We ran HSE on ZrAlC2 (zirconium aluminum carbide) (space group P4/mmm) and found that its calculated band gap is 0.00 eV. When HfTi5N6 (hafnium titanium nitride) (space group P4/mmm) is calculated with HSE, the calculated band gap is 0.00 eV. We ran HISS+SOC on V2NAs (space group P63/mmc) (remark: doubtful: it relaxed to a cell whose proportions differ from the given one's by over 8%) and found that its calculated band gap is 0.00 eV. We ran HISS on InGaSe3 (indium gallium selenide) (space group P21/m) and found that its calculated band gap is 1.46 eV. We ran TPSSh on La2ScAlO6 (lanthanum scandium aluminum oxide) (space group R-3) and found that its calculated band gap is 5.48 eV. We ran GGA-PBEsol on intermetallic Ta9Sn2Pb (space group C2/m) and found that its calculated band gap is 0.00 eV. We ran HISS on intermetallic Ca4Pt (space group Pm-3m) (on the lattice of Ca4Ni) and found that its calculated band gap is 0.00 eV. When ZrRuFePb (space group F-43m) is calculated with AM05, the calculated band gap is 0.00 eV. We ran HSE on Ba2ErTaO6 (barium erbium tantalum oxide) (space group Fm-3m) (remark: doubtful: the run may have ended in a false, metastable or unconverged electronic or spin state) and found that its calculated band gap is 0.00 eV. We ran HSE on KTlSe3 (potassium thallium selenide) (space group Cmc21) and found that its calculated band gap is 1.20 eV. When intermetallic SnAuAgIn (space group P42/mmc) is calculated with HSE, the calculated band gap is 0.00 eV. When rock-salt PbTe (space group Fm-3m) is calculated with HSE, the calculated band gap is 1.18 eV. In experiments on PbTe (Fm-3m), the band gap is 0.29 eV (powder, diffuse reflectance). When Mg3IrGa3Ge2 (magnesium iridium gallium germanide) (space group P-62m) is calculated with HSE, the calculated band gap is 0.00 eV. We ran M06-SX on rock-salt MgSe (space group Fm-3m) and found that its calculated band gap is 3.06 eV. As measured, MgSe (zincblende, F-43m) has a band gap of 4.0 eV. We ran GGA-PBEsol on intermetallic BaSr2Cu6Al3 (space group C2/m) and found that its calculated band gap is 0.00 eV. We ran HISS+SOC on WH (space group P63/mmc) (-1.5% biaxial strain in the (0001) plane) and found that its calculated band gap is 0.00 eV. When NaAgHgGeSSe3 (space group P1) is calculated with AM05, the calculated band gap is 0.30 eV. We ran r²SCAN on BaSr2Au3O6 (space group C2/m) and found that its calculated band gap is 0.00 eV. When TaNi2Si3 (tantalum nickel silicide) (space group P-4m2) is calculated with HISS, the calculated band gap is 0.00 eV. When ordered Sn0.375Ge0.625 (space group P-43m) is calculated with SCAN, the calculated band gap is 0.00 eV. When MgPt2Ga (space group I4/mmm) is calculated with HISS, the calculated band gap is 0.00 eV. We ran HSE06+D3(BJ) on K3Ga3S3Te2Se (space group P31m) and found that its calculated band gap is 0.00 eV. We ran r2SCAN+D3(BJ)-ATM on ZnGa2SnO6 (zinc gallium tin oxide) (space group P-3m1) and found that its calculated band gap is 0.19 eV. When MgZn5S4Se2 (space group P3m1) (on the lattice of CdZn5S4Se2) is calculated with HSE, the calculated band gap is 2.73 eV. We ran HSE on InAl2GaBAs5 (space group Cm) (+1% biaxial strain in the (001) plane) and found that its calculated band gap is 1.26 eV. We ran r²SCAN on ordered Mg0.25Zn0.75Se (space group Amm2) and found that its calculated band gap is 2.15 eV. We ran B3PW91 on Ta2O5 (tantalum oxide) (space group Cmmm) (at 3 GPa) and found that its calculated band gap is 3.89 eV. When Ta2O5 (phase not stated) at ambient pressure is measured, the band gap is 3.9 eV. When LiSe8 (lithium selenide) (space group C2/m) is calculated with HSEsol, the calculated band gap is 0.00 eV. We ran HSE on CdPbS2 (space group P4/mmm) and found that its calculated band gap is 0.00 eV. When In2Ga4P3Sb3 (space group P3m1) is calculated with r²SCAN, the calculated band gap is 0.00 eV. When K2NiF4-type Ca2SiO4 (space group I4/mmm) is calculated with WC, the calculated band gap is 4.26 eV. We ran HSE06+D3(BJ) on ordered Hf0.2Ti0.8S0.8Se1.2 (space group P3m1) (-3.6% uniaxial strain along [1-100], other dimensions held) and found that its calculated band gap is 0.00 eV.